DFT results

ordered Mg$_{0.6}$Zn$_{0.4}$Se$_{0.4}$Te$_{0.6}$ [R3m], +3% biaxial strain in the (10-10) plane by BLYP -> cell volume per atom 32.9 Å³ per atom
YInGe2O7 [C2] by r2SCAN -> cell volume per atom 13.4 Å³ per atom
Sn$_{4}$N [Cmmm] by MACE-MPA-0 (machine-learned potential) -> cell volume per atom 23.4 Å³ per atom
CoSi [Pnma] by HSE06 -> cell volume per atom 11.1 Å³ per atom
ordered Ba$_{0.5}$Sr$_{0.5}$Ru$_{2}$GeAs$_{0.5}$P$_{0.5}$ [Amm2] by PET-OMAD-S (machine-learned potential) -> cell volume per atom 19.2 Å³ per atom
CuHg$_{2}$GaS$_{4}$ [I-4] by LDA -> cell volume per atom 20.8 Å³ per atom
CaB$_{2}$HfO$_{6}$ [R-3c] by HSE06 -> cell volume per atom 11.4 Å³ per atom
Ba$_{2}$Mg$_{2}$As$_{2}$O [I4/mmm] by PBEsol -> cell volume per atom 23.1 Å³ per atom
In$_{4}$AuSb$_{5}$ [I-4] by BEEF-vdW -> cell volume per atom 36.2 Å³ per atom
ordered Zr$_{0.5}$Ti$_{0.5}$Se$_{2}$ [P2/m] by HSE06+D3(BJ) -> cell volume per atom 22.0 Å³ per atom [experiment: volume = 23.13 Å³/atom (diffraction)]
ordered Hf$_{0.25}$Zr$_{0.5}$Ti$_{0.25}$O$_{2}$ [Cmm2] by PBEsol -> cell volume per atom 12.0 Å³ per atom
SiSn [Cm] by PBEsol -> cell volume per atom 26.6 Å³ per atom